Simulation summary

| formula | symmetry | system | theory | result | observed |
|---|---|---|---|---|---|
| CsBi2VO6 | P2_1/m, no. 11 | - | r2SCAN+rVV10 | calculated smallest direct gap 3.09 eV | - |
| CsNi3Te4 | P6/mmm, no. 191 | NM calculation | r2SCAN+rVV10 | cell volume per atom 30.9 Å3/atom | - |
| Ru3Pt3Ga | P4mm, no. 99 | - | r²SCAN | cell volume per atom 14.4 Å3/atom | - |
| lanthanum aluminum oxide | P2_1/m, no. 11 | - | r²SCAN | total magnetic moment per atom 0.00 μB per atom | - |
| MnFeRuSn | I-4m2, no. 119 | - | r²SCAN | cell volume per atom 14.9 Å3/atom | - |
| Ir2WO6 | Pna21 | (120) surface | r²SCAN | E_surf 1.84 J/m^2 | - |
| La2MnIrN4 | P4/mmm, no. 123 | - | r²SCAN | maximum on-site magnetic moment 2.94 μB; saturation magnetisation μ_0M_s 0.00 T; Fermi-level spin polarization magnitude 0.00 %; min(E_non-FM) − EFM -205.2 meV per magnetic atom | - |
| SbO(AsO4) | C2/c, no. 15 | (100) slab | r²SCAN | E_surf 1.01 J/m^2 | - |
| Fe9ZnAl17 | I4mm, no. 107 | - | r²SCAN | crystal density 4.98 g/cc; formation energy ΔEcp relative to the most competing phases 28 meV atom⁻¹; E_coh 4.09 eV per atom; density of states at the Fermi energy 0.25 per eV per atom | - |
| TiRuTeO7 | P2_1/c, no. 14 | - | r2SCAN+rVV10 | cell volume per atom 10.8 Å3/atom | - |
| Y2TiN2 | P21/m | - | r²SCAN | crystal density 5.33 g/cc; formation energy ΔEcp relative to the most competing phases 93 meV atom⁻¹; E_coh 6.02 eV per atom; density of states at the Fermi energy 0.38 per eV per atom | - |
| ordered NiSb0.5P0.5 | Pnma, no. 62 | - | r2SCAN+rVV10 | total magnetic moment per atom 0.00 μB per atom | - |
| Ag2ScCl7 | P4/mmm, no. 123 | - | r2SCAN+rVV10 | cell volume per atom 26.7 Å3/atom | - |
| Ca2SnS4 | Cm, no. 8 | - | DD-r2SCANH with spin-orbit coupling | calculated energy gap 1.93 eV | Ca2SnS4 (orthorhombic): band gap = 2.32 eV |
| (H3O)Fe(AsF6)2F | Pnma, no. 62 | - | r2SCAN+U+rVV10 | crystal density 3.45 g/cc; formation energy ΔEcp relative to the most competing phases 28 meV atom⁻¹ | - |
| Mn5GeB2 | I4/mcm, no. 140 | double counting: fixed, bands: r2scan, kelvin: 600 | r2SCAN+DMFT at 600 K with a fixed double counting, paramagnetic | DMFT spectral gap in the paramagnetic state 0.0 eV; DMFT local moment m_loc on long timescales 1.53 μB; instantaneous local moment (DFT+DMFT) 2.36 μB | - |
| NbV3Cr4Al4 | P-3m1, no. 164 | - | GGA-PBEsol | maximum on-site magnetic moment 1.80 μB; saturation magnetisation μ_0M_s 0.29 T; Fermi-level spin polarization magnitude 1 % | - |
| tongbaite (trichromium dicarbide) | - | - | r²SCAN | maximum on-site magnetic moment 1.64 μB; saturation magnetisation μ_0M_s 0.00 T; Fermi-level spin polarization magnitude 0.00 %; min(E_non-FM) − EFM -50 meV per magnetic atom | - |
| Fe2Al2Si3 | Fmm2, no. 42 | - | r²SCAN | cell volume per atom 13.0 Å3/atom | - |
| Ti5B8N | R-3m, no. 166 | compare: mixture | RPBE | V0 (RPBE) 8.89 Å3/atom; formation energy computed using the RPBE functional -1.077 eV per atom | - |
| CsCl-type rubidium bromide | - | - | r2SCAN+rVV10 | crystal density 4.06 g/cc; formation energy ΔEcp relative to the most competing phases -315 meV atom⁻¹; E_coh 3.14 eV per atom | RbBr (Fm-3m): cohesive energy = 3.05 eV per atom; RbBr (NaCl structure, Fm-3m): density = 3.349 g/cm³ (298 K, X-ray density, X-ray diffraction) |
| BaV3NS4 | Pmmn, no. 59 | - | HSE06 | E_form -1.55 eV per atom | - |
| MnTiTe2 | R-3m, no. 166 | - | r²SCAN | total magnetic moment per atom 0.00 μB per atom | - |
| In2SiO3 | Cmc2_1, no. 36 | - | r²SCAN | E_form -1.89 eV per atom | - |
| ordered Mg0.25Hg0.75Te | P-43m, no. 215 | - | r2SCAN+rVV10 | cell volume per atom 34.4 Å3/atom | - |
| Ca3La2Fe2Nb2As2N6S | I4/mmm | double counting: fixed, bands: r2scan, kelvin: 600 | r2SCAN+DMFT at 600 K with a fixed double counting, paramagnetic | DMFT spectral gap in the paramagnetic state 0.0 eV; max. long-lived local moment mz (DMFT, PM phase) 1.06 μB; largest DMFT instantaneous on-site magnetic moment (z component) 2.12 μB | - |
| cuprous selenide | P2_1/c, no. 14 | NM calculation | r2SCAN+rVV10 | cell volume per atom 16.4 Å3/atom | Cu2Se (F-43m): volume = 16.60 Å³/atom (diffraction) |
| LiMn2O4 | Imma | - | derived from a Pourbaix diagram (r2SCAN+U, with tabulated energies of ions and oxides) | maximum Pourbaix decomposition energy per Mn atom at pH 14 from 0.6 to 1.5 V 0.86 eV | - |
| ZrTiCr2Ge2 | P2_1/m, no. 11 | double counting: fixed, bands: pbesol, kelvin: 600 | PBEsol+DMFT at 600 K with a fixed double counting, paramagnetic | DMFT spectral gap in the paramagnetic state 0.0 eV; mass enhancement m*/m from DFT+DMFT 2.61; coefficient of the T-linear electronic heat capacity per formula unit in DMFT 48.9 mJ/(mol K²); DMFT local moment m_loc on long timescales 1.80 μB; instantaneous local moment (DFT+DMFT) 2.72 μB | - |
| NbGa3C6 | Pm-3m, no. 221 | - | r²SCAN | cell volume per atom 17.8 Å3/atom | - |
| Be4AlC2N | P63mc | - | r2SCAN+rVV10 | total magnetic moment per atom 0.00 μB per atom | - |
| RhC2O5 | P2_1/c, no. 14 | - | r2SCAN+rVV10 | crystal density 3.35 g/cc; formation energy ΔEcp relative to the most competing phases 71 meV atom⁻¹; E_coh 5.60 eV per atom | - |